Simulation summary

- ScAg₂ in I4/mmm, No. 139: HSE06+D3 lattice constant a 3.466 Å, lattice constant c 8.811 Å; vs expt.: a = 3.519, c = 8.992 Å (MoSi2 type)
- CsLu₇Se₁₁ in Cmce, No. 64: HSE lattice constant a 16.072 Å, lattice constant b 13.952 Å, lattice constant c 19.646 Å; vs expt.: a = 15.849, b = 13.858, c = 19.509 Å (293 K, diffraction, on the paper's own axes)
- SmRh2 in Fd-3m: revPBE lattice constant a 7.653 Å; vs expt.: a = 7.54 Å (diffraction)
- ytterbium monophosphide in Fm3̄m, No. 225: HSE lattice constant a 5.628 Å; vs expt.: a = 5.554 Å (NaCl type)
- vanadium(III) chloride in R3̄, No. 148: optB88-vdW lattice constant a 5.973 Å, lattice constant c 17.240 Å; vs expt.: a = 6.045, c = 17.45 Å (X-ray diffraction)
- Nb₅Ga₃ in I4/mcm, No. 140: HSE lattice constant a 10.293 Å, lattice constant c 5.048 Å; vs expt.: a = 10.306, c = 5.07 Å (W5Si3 type)
- rutile SnO2 in P42/mnm: GGA-PBEsol lattice constant a 4.770 Å, lattice constant c 3.211 Å; vs expt.: a = 4.7, c = 3.2 Å (rutile)
- CaTiSiO5 in C2/c: optB88-vdW lattice constant a 6.586 Å, lattice constant b 8.741 Å, lattice constant c 7.057 Å, cell angle β 113.75 degrees
- EuZnGeS₄ in Fddd, No. 70: r2SCAN+D3 lattice constant a 12.118 Å, lattice constant b 20.270 Å, lattice constant c 20.307 Å; vs expt.: a = 12.234, b = 20.398, c = 20.682 Å (296 K, diffraction, on the paper's own axes)
- lead sesquioxide in P2₁/c, No. 14: GGA-PBE lattice constant a 7.701 Å, lattice constant b 5.761 Å, lattice constant c 7.968 Å, cell angle β 112.68 degrees
- 211 MAX phase vanadium aluminum carbide: optB86b-vdW lattice constant a 2.893 Å, lattice constant c 13.076 Å; vs expt.: a = 2.913, c = 13.14 Å (H phase (Cr2AlC type))
- B20 MnSi in P213: revTPSS lattice constant a 4.475 Å; vs expt.: a = 4.56 Å
- spinel nickel chromite in Fd3̄m, No. 227: PBE+D3 (remark: D3 may have made this false) lattice constant a 8.298 Å; vs expt.: a = 8.305 Å (spinel)
- SrMn2As2 in P-3m1: optB88-vdW lattice constant a 4.213 Å, lattice constant c 7.233 Å; vs expt.: a = 4.306, c = 7.315 Å (X-ray diffraction)
- Tl₂SnS₃ in C2/m, No. 12: r2SCAN+rVV10 lattice constant a 22.970 Å, lattice constant b 3.851 Å, lattice constant c 7.376 Å, cell angle β 93.69 degrees
- Na2Ti3O7 in P21/m: revTPSS lattice constant a 8.602 Å, lattice constant b 3.816 Å, lattice constant c 9.142 Å, cell angle β 101.65 degrees
- cadmium antimonide in Pbca, No. 61: r2SCAN+D3 lattice constant a 6.489 Å, lattice constant b 8.276 Å, lattice constant c 8.571 Å; vs expt.: a = 6.471 Å (286 K, on the paper's own axes)
- Na2In2GeS6 in Cc: MS2 lattice constant a 12.129 Å, lattice constant b 7.919 Å, lattice constant c 12.379 Å, cell angle β 108.54 degrees; vs expt.: a = 12.165, b = 7.821, c = 12.236 Å (single crystal, 293 K, single-crystal X-ray diffraction, on the paper's own axes)
- rock-salt YSb in Fm-3m: r2SCAN+D4 lattice constant a 6.189 Å; vs expt.: a = 6.165 Å (NaCl type)
- chromous chloride in Pnnm, No. 58: optB88-vdW lattice constant a 5.886 Å, lattice constant b 6.612 Å, lattice constant c 3.430 Å; vs expt.: a = 5.974, b = 6.624, c = 3.488 Å (diffraction, on the paper's own axes)
- Sc₅Ge₃ in P6₃/mcm, No. 193: vdW-DF3-opt2 lattice constant a 7.902 Å, lattice constant c 5.846 Å; vs expt.: a = 7.94, c = 5.88 Å (hexagonal)
- tetragonal CsAuCl3 perovskite in I4/mmm: vdW-DF2 lattice constant a 7.672 Å, lattice constant c 11.199 Å; vs expt.: a = 7.49, c = 10.87 Å (tetragonal perovskite superlattice)
- rock-salt silver(I) chloride: r²SCAN lattice constant a 5.546 Å; vs expt.: a = 5.55 Å
- TmZn in Pm3̄m, No. 221: PBE+D3 lattice constant a 3.470 Å; vs expt.: a = 3.516 Å (CsCl type, 298 K)
- samarium niobate in C2/c, No. 15: r2SCAN0 lattice constant a 7.143 Å, lattice constant b 11.133 Å, lattice constant c 5.112 Å, cell angle β 131.27 degrees; vs expt.: b = 11.18 Å (powder XRD, on the paper's own axes)
- alpha-germanium monotelluride in R3m, No. 160: LAK lattice constant a 4.195 Å, lattice constant c 12.924 Å; vs expt.: a = 4.156, c = 10.663 Å (rhombohedral)
- PbCl2-type ThS2 in Pnma: GGA-PBE lattice constant a 7.279 Å, lattice constant b 4.300 Å, lattice constant c 8.649 Å; vs expt.: a = 7.267, b = 4.273, c = 8.615 Å (diffraction, on the paper's own axes)
- Ba3Ho2P4S16 in Pbcn: r²SCAN lattice constant a 19.264 Å, lattice constant b 10.334 Å, lattice constant c 12.682 Å; vs expt.: a = 19.088, b = 10.248, c = 12.565 Å (293 K, diffraction, on the paper's own axes)
- alpha-tantalum hemicarbide in P3̄m1, No. 164: rVV10 lattice constant a 3.138 Å, lattice constant c 4.990 Å; vs expt.: a = 3.104, c = 4.939 Å (anti-CdI2 type, neutron powder diffraction)
- CsLu₇S₁₁ in Cmce, No. 64: AM05 lattice constant a 15.191 Å, lattice constant b 13.269 Å, lattice constant c 18.684 Å; vs expt.: a = 15.228, b = 13.357, c = 18.777 Å (293 K, diffraction, on the paper's own axes)
- rock-salt europium(II) sulfide in Fm3̄m, No. 225: optB86b-vdW lattice constant a 5.787 Å; vs expt.: a = 5.969 Å (rock salt)
- Bi12TiO20 in I23: HSEsol lattice constant a 10.099 Å; vs expt.: a = 10.177 Å (sillenite, single crystal)